DFT results

tetragonal NbSiBi (P4/nmm) by DFT-r2SCAN => lattice constant a 3.726 Å, lattice constant c 8.456 Å, density 9.333 g/cm³, mean distance to the nearest neighbour 2.744 Å, mean distance from Bi to its 9 nearest neighbours 3.167 Å
tetragonal Fe4TaHf5 (P4/mmm) by DFT-HSE06 => calculated band gap 0.00 eV
monoclinic AuInAs2 (C2/m), neutral In_As defect, cell size N_atoms = 36 by DFT-r2SCAN => density of states within about 0.4 eV of the Fermi level 0.244 states/eV per atom
YTi2Co3 (P4/mmm) by optB86b-vdW (remark: doubtful: it includes the strain energy of another functional's geometry) => formation energy -0.34 eV per atom
HfTiFe2Ir2Ga2 (P-4m2) by vdW-DF-cx => density of states within about 0.4 eV of the Fermi level 0.356 states/eV per atom
Fe5Ge3 (C2/c), Co substituting for Fe (site 1 of 3), 1 in 20 by PET-OMat-S (machine-learned potential) => substitution energy -0.12 eV
monoclinic Cr2ScTe4 (C2/m) by SevenNet-0 (machine-learned potential) (remark: without LO-TO splitting) => highest zone-center phonon frequency 197 cm⁻¹
Sr5S4Se (C2/m) by r²SCAN+D3(BJ)-ATM => calculated band gap 2.78 eV
monoclinic Ni2LaO4 (C2/c), Sr_La defect, 1 of 4 replaced by DFT-PBEsol (remark: doubtful: it relaxed to a cell whose proportions differ from the given one's by over 8%) => substitution energy 2.40 eV
rhombohedral Al2Pt4LaMg (R-3m), neutral Pt_i defect, supercell size: 32 atoms, reference: pure elements by MS-B86bl (remark: doubtful: it includes the strain energy of another functional's geometry) => formation energy 0.38 eV
rhombohedral GaTa2C (R3m), Zn_Ga defect, Zn doping level: 25% by DFT-PBEsol => density of states within about 0.4 eV of the Fermi level 0.312 states/eV per atom
ilmenite-type NbLiO3 (R-3), Se_Li defect, 1 of 8 replaced by B3LYP => calculated widest gap near the Fermi level 2.107 eV, calculated gap between filled and empty levels 0.000 eV, net spin moment of the cell 1 μB, largest spin moment on one atom 0.406 μB [experiment: NbLiO3 (R3c): optical gap = 3.95 eV (taking the gap as indirect, at an unstated temperature, by optical absorption, on a near-stoichiometric single crystal)]
tetrataenite (NiFe) by DFT-r2SCAN => density of states within about 0.4 eV of the Fermi level 0.621 states/eV per atom, spin polarisation near the Fermi level -58.56 %, largest spin moment on one atom 2.937 μB [experiment: NiFe (alloy, Fm-3m): ordered moment = 2.6 μB (for Fe, neutron diffuse scattering)]
orthorhombic CoTeI (Pmmn), 2D form, 2 layers thick by rVV10 => density of states within about 0.2 eV of the Fermi level 0.494 states/eV per atom
trigonal RuTiP (P31m), S_P defect (next to 6 Ru and 3 Ti), 1 of 9 replaced by MS0 => density of states within about 0.4 eV of the Fermi level 0.555 states/eV per atom
rhombohedral Sn2Te3 (R-3m) by rVV10 => density of states within about 0.4 eV of the Fermi level 0.576 states/eV per atom
hexagonal SnRhHf (P-62c), neutral V_Rh defect (9-fold site), cell size N_atoms = 36 by DFT-r2SCAN => mean outward shift of the defect site's first shell of neighbours -0.038 Å, largest shift of a host atom 0.123 Å
monoclinic GaAgCa2N (P21/m) by N12 (remark: doubtful: it includes the strain energy of another functional's geometry) => formation energy -0.44 eV per atom
orthorhombic BiPd4As3 (Imm2) by BEEF-vdW (remark: doubtful: it includes the strain energy of another functional's geometry) => formation energy -0.26 eV per atom
trigonal Zn2HgMgTe4 (P3m1), (11-20)-oriented surface, thickness t = 8.8 Å by DFT-HSE06 => ionization potential 5.82 eV
tetragonal Pd12TaY3 (P4/mmm), neutral V_Pd defect (site 3 of 5), cell size N_atoms = 32 by DFT-PBEsol => density of states within about 0.4 eV of the Fermi level 0.288 states/eV per atom
rhombohedral Al4C3 (R-3m), Cl_C defect (6-fold site), 1 of 21 replaced by DFT-PBEsol => substitution energy 2.84 eV
tetragonal CoCu2Br4 (I-42m) by DFT-PBEsol => mean electron effective mass 6.74 electron masses
monoclinic PbSnSi4Ge6 (C2) by mBEEF => volume 23.5 Å³ per atom